Simulation summary

BaSrHgAs2 in Cmc21
functional: r2SCAN0+SOC
calculated energy band gap: 1.4 eV

Ir2Si in I4/mmm, on the lattice of Pt2Si
functional: DFT-LDA
calculated energy band gap: 0.0 eV

orthorhombic NiIrCo2 in F222
functional: r2SCAN+rVV10
calculated energy band gap: 0.0 eV

trigonal Bi3Sb2S in P-3m1
functional: hybrid DFT (HSE06)
calculated energy band gap: 0.0 eV

anatase TiO2 in I4_1/amd, +2% (100) biaxial strain
functional: hybrid DFT (HSE06)
calculated energy band gap: 3.7 eV
observed: unstrained TiO2 (anatase, I41/amd): band gap 3.2 eV

orthorhombic Fe3MnB2 in Fmm2
functional: r2SCAN+rVV10
calculated energy band gap: 0.0 eV

Ir2PdGa3 in P4/mmm, +3% shear strain between [100] and [001]
functional: SCAN
calculated energy band gap: 0.0 eV

ThNCl in P4/nmm
functional: DFT (r2SCAN)
calculated energy band gap: 2.8 eV
observed: band gap 3.79 eV (UV-vis diffuse reflectance)

tetragonal Al4BP5 in I-4m2
functional: r2SCAN+rVV10
calculated energy band gap: 1.3 eV

LuGaO3 in Imma, on the lattice of LuAlO3
functional: PBEsol+D3
calculated energy band gap: 4.5 eV

hexagonal YSF in P6_3mc
functional: DSH
calculated energy band gap: 5.2 eV

orthorhombic Cs2KMoBr3F3 in Fmm2
functional: HSEsol
calculated energy band gap: 3.0 eV

CaIn2O4 in P21/m
functional: vdW-DF3-opt2
calculated energy band gap: 1.9 eV
observed: CaIn2O4 (orthorhombic, Pnma): band gap 3.88 eV (powder, diffuse reflectance)

Li2GaAlSe4 in I-42m
functional: hybrid DFT (HSE06)
calculated energy band gap: 2.7 eV

monoclinic In2AlGaO4 in C2
functional: hybrid DFT (HSE06)
calculated energy band gap: 0.0 eV

K2PtS2 in Cmc21
functional: GW (G0W0 from PBE)
calculated energy band gap: 2.6 eV

tetragonal In4Ge2TeS in I-4
functional: evGW0@r2SCAN
calculated energy band gap: 0.4 eV

trigonal GaAl2PAs2 in P3m1, +1.2% (0001) biaxial strain
functional: DFT (r2SCAN)
calculated energy band gap: 1.7 eV

orthorhombic LaGeN2F in Cmcm, [100] axis strained uniaxially by -2.4%
functional: DD-RSH-CAM
calculated energy band gap: 3.4 eV

orthorhombic SrTiSi2O7 in Cmcm, [001] axis strained uniaxially by +0.75%
functional: HISS
calculated energy band gap: 6.9 eV

rhombohedral Cd4SSe3 in R3m, -1% (0001) biaxial strain
functional: DFT (r2SCAN)
calculated energy band gap: 1.0 eV

Ti4ZnInC2 in P-6m2
functional: optB88-vdW
calculated energy band gap: 0.0 eV

trigonal Cd3Ga3Te2SeI3 in P31m
functional: ωB97X
calculated energy band gap: 5.8 eV

cubic spinel CdIn2O4
functional: HSE03
calculated energy band gap: 2.3 eV